Calculated properties

rock-salt LiBr (Fm-3m), at 0.5 GPa by DFT (PBE) => calculated band-gap energy 4.89 eV; vs lab value: LiBr (NaCl structure, Fm-3m) at ambient pressure: band gap 7.6 eV
K2TaNbO6 (Pm) by DFT (PBEsol) => calculated band-gap energy 1.95 eV; vs lab value: KTa0.5Nb0.5O3 (alloy): band gap 3.6 eV
zinc blende TiC by HSE06 hybrid DFT => calculated band-gap energy 1.14 eV
InB3N4 (Pmm2) by r2SCAN meta-GGA (remark: doubtful: so small a gap may close between the k-points) => calculated band-gap energy 0.08 eV
TaMoCN (Cm), fixed TaNbCN cell by rVV10 => calculated band-gap energy 0.00 eV
Cs2Te (P63/mmc) by HSE06@PBE => calculated band-gap energy 2.81 eV; vs lab value: Cs2Te (Pnma): band gap 3.3 eV
ordered Sn0.5Si0.5O2 (Cmmm) by HSE06 hybrid DFT => calculated band-gap energy 3.74 eV
rock-salt LiCl (Fm-3m), at 6 GPa by PBE0 => calculated band-gap energy 9.41 eV; vs lab value: LiCl (rock salt, Fm-3m) at ambient pressure: band gap 9.4 eV (mostly low-temperature values)
tetragonal perovskite PbTiO3, biaxial ε_∥ = -1%, (110) plane by DFT-LDA => calculated band-gap energy 1.83 eV
pyrochlore-type La2Zr2O7, -0.8% [001] uniaxial strain by HSE06@PBE => calculated band-gap energy 5.66 eV
MgCd5S6 (P31m) by DFT (PBEsol) => calculated band-gap energy 1.42 eV
K2CuMnF6 (Fm-3m) by DFT (PBE) => calculated band-gap energy 0.00 eV
Ta4NbC5 (I4/mmm), at 4 GPa by TPSS => calculated band-gap energy 0.00 eV
wurtzite CdSe (P63mc), started as Cmc21 by HSE06@PBE => calculated band-gap energy 1.37 eV; vs lab value: band gap 1.7 eV (300 K)
ordered CoGe1.75Si0.25 (C2) by RPBE => calculated band-gap energy 0.00 eV
Cd2HgZn3S6 (P3m1) by HSE06@PBE => calculated band-gap energy 1.78 eV
ordered W0.5Mo0.5S2, freestanding sheet, uniaxial strain of +1.5% in the sheet plane, transverse to the shortest primitive vector by HSE06 hybrid DFT => calculated band-gap energy 2.09 eV
hexagonal MnSb, biaxial ε_∥ = +2%, (0001) plane by r2SCAN meta-GGA => calculated band-gap energy 0.00 eV
W2MoReTe8 (Pm) by DFT (PBE) => calculated band-gap energy 0.00 eV
tetragonal TlInSe2 (I4/mcm) by r2SCAN meta-GGA => calculated band-gap energy 1.04 eV; vs lab value: band gap 1.18 eV (300 K, optical absorption edge)
InGa2N3 (I-4m2), +2% (001) biaxial strain, out-of-plane dimension fixed by GW (G₀W₀@PBE) => calculated band-gap energy 1.17 eV
HfSSe, freestanding sheet, strained +1.6% along both in-plane axes by r2SCAN meta-GGA => calculated band-gap energy 1.27 eV
YSc2N3 (P-3m1), +2% [0001] uniaxial strain by WC => calculated band-gap energy 0.00 eV
Cd2ZnS3 (Imm2), pressure: 6 GPa by HSE06@PBE => calculated band-gap energy 2.42 eV
Pd2Pb3 (P-3m1) by LDA (VWN) => calculated band-gap energy 0.00 eV
ZnSnP2 (I-42d), fixed ZnSnAs2 cell by HSEsol => calculated band-gap energy 0.99 eV; vs lab value: ZnSnP2 (chalcopyrite, I-42d): band gap 1.45 eV (300 K, direct, undoped)
ordered Si1.5Ge0.5C (I-4m2), -4.5% (001) biaxial strain, out-of-plane dimension fixed by vdW-DF-cx => calculated band-gap energy 0.00 eV
LaLuO3 (P63/mmc), pressure: 4 GPa by PBE0@PBE => calculated band-gap energy 5.74 eV; vs lab value: LaLuO3 (perovskite, Pnma) at ambient pressure: optical gap 5.6 eV
CsKHfF6 (P3m1), on the lattice of CsRbHfF6 by WC => calculated band-gap energy 7.39 eV
K8LiAlP4 (C2/m), biaxial ε_∥ = +1%, (010) plane by DFT (PBE) (remark: doubtful: the gap is so narrow that the bands may be crossed or inverted) => calculated band-gap energy 0.02 eV
MnFePd3Ni3 (Pmmm), +2.4% uniaxial deformation along [010], cell otherwise fixed by r2SCAN meta-GGA => calculated band-gap energy 0.00 eV
InS, freestanding sheet by HSE06@PBE => calculated band-gap energy 2.75 eV